Simulation summary

Within DFT (PBEsol), BaFe2TiO6 (R3) is found to have a density of 5.633 g/cm^3, a mean NN distance of 2.003 Å, a lattice parameter a of 5.311 Å, a unit-cell edge length c of 14.23 Å and a mean distance d_avg of the 6 nearest atoms from the Ti site of 1.992 Å.
NaTi2Mn6O13 (R-3) was studied in PBE+U, where its lattice parameter a equals 7.860 Å and its unit-cell edge length c equals 14.43 Å.
RuIr (P-6m2) (biaxially strained by -3% in the (0001) plane) was studied in r2SCAN+rVV10, where its theoretical electronic band gap equals 0.00 eV.
Within DFT (PBE), PtNiSi2 (Pmc2_1) (biaxially strained by +1.5% in the (100) plane) is found to have a lattice parameter a of 3.415 Å, a unit cell dimension b of 5.950 Å, a unit-cell edge length c of 5.491 Å, a density of 9.227 g/cm^3, a mean NN distance of 2.348 Å and a smallest first-neighbour distance of silicon of 2.323 Å.
Within CHGNet 0.3.0 (machine-learned potential), rosiaite-type SrSb2O6 (biaxially strained by -1.5% in the (0001) plane) is found to have a total energy per atom referenced to zero strain of 4.303 meV atom⁻¹ and a ⟨σ∥⟩ (tension positive) of -2.962 GPa.
Nb3WO8 (P2/m) was studied in DFT (PBEsol), where its density of states within about 0.4 eV of the Fermi energy equals 0.437 states/eV per atom.
BeTeO4 (I-4) was studied in GW (G0W0@PBE), where its theoretical electronic band gap equals 5.63 eV.
NbW3S8 (Imm2) was studied in GFN1-xTB (tight binding), where its density of states within about 0.4 eV of the Fermi energy equals 0.356 states/eV per atom.
Ni3PdGe4 (Pm) was studied in r2SCAN meta-GGA, where its density of states within about 0.2 eV of the Fermi energy equals 0.314 states/eV per atom.
Within EAM (force field), TaW2Mo2 (Fmm2) (+0.75% shear strain between [001] and [100]) is found to have a total energy per atom referenced to zero strain of 0.343 meV atom⁻¹ and a tangential stress of 0.908 GPa.
cubic BaZrO3 (Pm-3m) (under 8 GPa pressure, initially orthorhombic Amm2) was studied in DFT (PBEsol), where its density equals 6.524 g/cm^3, its mean NN distance equals 2.235 Å and its shortest Zr nearest-neighbor distance equals 2.064 Å. When BaZrO3 (cubic, Pm-3m) at ambient pressure is measured, the density is 6.26 g/cm³ (theoretical (X-ray) density).
Within PW91, Ti4CN3 (Cmmm) (biaxially strained by +0.5% in the (100) plane) is found to have a density of states within about 0.2 eV of the Fermi energy of 0.380 states/eV per atom.
A sheet of WPt2S6 was studied in DFT (PBEsol), where its density of states within about 0.2 eV of the Fermi energy equals 0.618 states/eV per atom.
Within DFT (PBE), cubic Li2S (biaxially strained by +2.4% in the (110) plane) is found to have a V/N of 16.0 Å³/atom. As measured, unstrained Li2S (Fm-3m) has a volume of 15.62 Å³/atom (diffraction).
Nb5MoC3N3 (P3m1) (+1.5% biaxial strain in the (0001) plane) was studied in r2SCAN meta-GGA, where its lattice parameter a equals 3.058 Å, its unit-cell edge length c equals 16.37 Å, its density equals 7.999 g/cm^3, its mean NN distance equals 2.200 Å, its smallest first-neighbour distance of niobium equals 2.175 Å and its longest Nb–neighbour distance in the first coordination sphere equals 2.321 Å.
BaSrTi2O6 (P4mm) ((001) in-plane biaxial strain of +3%, no out-of-plane cell relaxation) was studied in DFT (PBEsol), where its theoretical minimum direct energy gap equals 2.111 eV. Experimentally, BaSrTi2O6 (alloy, Pm-3m) has a smallest direct gap of 3.96 eV (film, optical transmittance).
Ba4AlFeNb2O12 (Amm2) (uniaxial strain ε = +3% along [010]) was studied in DFT (PBE), where its lattice parameter a equals 8.158 Å, its unit cell dimension b equals 8.324 Å, its unit-cell edge length c equals 8.077 Å, its density equals 6.115 g/cm^3, its mean NN distance equals 2.129 Å and its smallest first-neighbour distance of barium equals 2.735 Å.
Within HSE06@PBE, HgZn3Te4 (Amm2) (uniaxial strain ε = -1% along [010]) is found to have a theoretical minimum direct energy gap of 1.471 eV.
Sn4S7Se (R3m) (+0.75% uniaxial strain along [1-100]) was studied in PET-MAD-S 1.6 (machine-learned potential), where its total energy per atom referenced to zero strain equals 0.306 meV atom⁻¹ and its longitudinal stress in uniaxial tension (+) or compression (−) equals 0.531 GPa.
Pt5S7Se3 (P3m1) (uniaxial strain ε = -1.6% along [1-100]) was studied in rev-vdW-DF2, where its V/N equals 19.0 Å³/atom.
Within DFT-LDA, B2 ScAg (Pm-3m) is found to have a V/N of 18.6 Å³/atom. Experimentally, it has a volume of 19.86 Å³/atom (diffraction).
Within MACE-MPA-0 (machine-learned potential), Ca2HgB2O6 (R-3m) is found to have a lowest zone-centre optic mode frequency (negative when imaginary) of -181.6 1/cm.
chalcopyrite AgGaS2 (I-42d) (biaxially strained by +2% in the (001) plane) was studied in DFT (PBE), where its lattice parameter a equals 5.900 Å, its unit-cell edge length c equals 10.38 Å, its density equals 4.444 g/cm^3, its mean NN distance equals 2.400 Å, its smallest first-neighbour distance of gallium equals 2.337 Å and its longest Ga–neighbour distance in the first coordination sphere equals 2.337 Å. Experiment gives unstrained AgGaS2 (I-42d) a = 5.742, c = 10.26 Å (single crystal) and a density of 4.58 g/cm³.
Within r2SCAN meta-GGA, In2TeS (Ima2) is found to have a theoretical minimum direct energy gap of 0.183 eV.